C2H7O8P2Yb (P-1): theory against experiment

Volume: calculated: r2SCAN+rVV10 9.94 Å³/atom | lab: 10.39 Å³/atom (173 K, diffraction)